First-principles data

GaAl₅Sb₆ (Pmm2, No. 25), neutral Ga_Sb (site 1 of 4), 48-atom cell; HSE06; calculated largest energy gap near the Fermi level 1.169 eV; calculated gap between the highest occupied and lowest unoccupied levels 0.000 eV
Sr₄PbS₅ (I4/mmm, No. 139); HSE06; calculated largest energy gap near the Fermi level 1.988 eV; calculated gap between the highest occupied and lowest unoccupied levels 1.988 eV
RhPoBr, 2D sheet; HISS; calculated largest energy gap near the Fermi level 2.460 eV; calculated gap between the highest occupied and lowest unoccupied levels 2.460 eV
Cr₂Ag₂SbS₆ (C2/m, No. 12), Nb_Cr, 1 in 6; r2SCAN+rVV10; calculated largest energy gap near the Fermi level 0.364 eV; calculated gap between the highest occupied and lowest unoccupied levels 0.364 eV
wurtzite InAs (P63mc), Zn substituting for In, 1 in 24; HSE06; calculated largest energy gap near the Fermi level 0.491 eV; calculated gap between the highest occupied and lowest unoccupied levels 0.000 eV [observed: InAs (wurtzite, P63mc): band gap = 0.44 eV (nanostructure, 300 K, polarized photocurrent spectroscopy)]
La₂C₂N₄O (C2/c, No. 15), Sr_La, 1 in 8; HSE06; calculated largest energy gap near the Fermi level 4.598 eV; calculated gap between the highest occupied and lowest unoccupied levels 0.000 eV
Sr2CoGe2O7 (P-421m), neutral O vacancy (next to 1 Co and 1 Ge), 48-atom cell; HSE06; calculated largest energy gap near the Fermi level 3.590 eV; calculated gap between the highest occupied and lowest unoccupied levels 3.590 eV; M_tot per cell 12 Bohr magnetons; maximum local spin moment 2.613 Bohr magnetons
ZrGe₂O₆ (C2/c, No. 15), Sn_Zr, 1 in 4; HSE06; calculated largest energy gap near the Fermi level 5.416 eV; calculated gap between the highest occupied and lowest unoccupied levels 5.416 eV
Zn₃S₂Se (Cmc2₁, No. 36); CAM-B3LYP; calculated largest energy gap near the Fermi level 5.840 eV; calculated gap between the highest occupied and lowest unoccupied levels 5.840 eV
NaAg₂AsO₄ (I4̄2m, No. 121); HSE06; calculated largest energy gap near the Fermi level 2.244 eV; calculated gap between the highest occupied and lowest unoccupied levels 2.244 eV
MgZn₅S₅Te (P3m1, No. 156); DD-RSH-CAM; calculated largest energy gap near the Fermi level 1.748 eV; calculated gap between the highest occupied and lowest unoccupied levels 1.748 eV
Li₂YBiTe₄ (P2/m, No. 10), Sn_Bi, 1 in 4; r2SCAN+D3(BJ); calculated largest energy gap near the Fermi level 1.119 eV; calculated gap between the highest occupied and lowest unoccupied levels 0.000 eV
LiLuS₂ (R3̄m, No. 166), neutral v_S, 28-atom cell; HSE06; calculated largest energy gap near the Fermi level 2.168 eV; calculated gap between the highest occupied and lowest unoccupied levels 0.812 eV
Sc₂GaAl₂N₅ (R3m, No. 160); PBEsol; calculated largest energy gap near the Fermi level 1.015 eV; calculated gap between the highest occupied and lowest unoccupied levels 1.015 eV
pyrite-type GeN2 (Pa-3), F substituting for N, 1 in 16; HSE06; calculated largest energy gap near the Fermi level 3.473 eV; calculated gap between the highest occupied and lowest unoccupied levels 3.473 eV
TaCl₄ (C2/m, No. 12), Sb_Ta, 1 in 12; DD-PBE0; calculated largest energy gap near the Fermi level 2.512 eV; calculated gap between the highest occupied and lowest unoccupied levels 2.512 eV
Sr₂FeNbO₆ (P2₁/c, No. 14), neutral v_Nb, 40-atom cell; HSE06 (remark: not the ground state); calculated largest energy gap near the Fermi level 1.394 eV; calculated gap between the highest occupied and lowest unoccupied levels 0.000 eV; M_tot per cell 15 Bohr magnetons; maximum local spin moment 3.995 Bohr magnetons [observed: undoped Sr2FeNbO6 (cubic double perovskite, Fm-3m): band gap = 2.06 eV]
B₃Si (Imma, No. 74); evGW0@r2SCAN; calculated largest energy gap near the Fermi level 2.166 eV; calculated gap between the highest occupied and lowest unoccupied levels 2.166 eV [observed: band gap = 2.0 eV (diffuse reflectance)]
wurtzite-derived Mg₂PN₃, Nb_Mg, 1 in 12; LDA; calculated largest energy gap near the Fermi level 1.853 eV; calculated gap between the highest occupied and lowest unoccupied levels 0.144 eV [observed: undoped Mg2PN3 (Cmc21): optical gap = 5.0 eV (at an unstated temperature, by diffuse reflectance spectroscopy)]
LiTl₂FeF₆ (Fm3̄m, No. 225), neutral Heᵢ, 30-atom cell; PBEsol; calculated largest energy gap near the Fermi level 1.413 eV; calculated gap between the highest occupied and lowest unoccupied levels 1.413 eV
PdSnSe₃ (C2/m, No. 12), Al_Pd, 1 in 6; r2SCAN+rVV10; calculated largest energy gap near the Fermi level 0.666 eV; calculated gap between the highest occupied and lowest unoccupied levels 0.000 eV
CdZn5SeTe5 (Cm), neutral Te vacancy (site 2 of 5), 36-atom cell; revPBE0 (remark: doubtful: the step to a band edge, which was taken from another method's bands, may not hold here); calculated largest energy gap near the Fermi level 2.727 eV; calculated gap between the highest occupied and lowest unoccupied levels 2.727 eV
CaHCl₂ (P1̄, No. 2), Se_Cl (site 1 of 2), 1 in 20; LDA; calculated largest energy gap near the Fermi level 4.098 eV; calculated gap between the highest occupied and lowest unoccupied levels 0.175 eV
Hg2Zn2SeTe3 (R3m), P substituting for Se, 1 in 4; HSE06; calculated largest energy gap near the Fermi level 0.510 eV; calculated gap between the highest occupied and lowest unoccupied levels 0.000 eV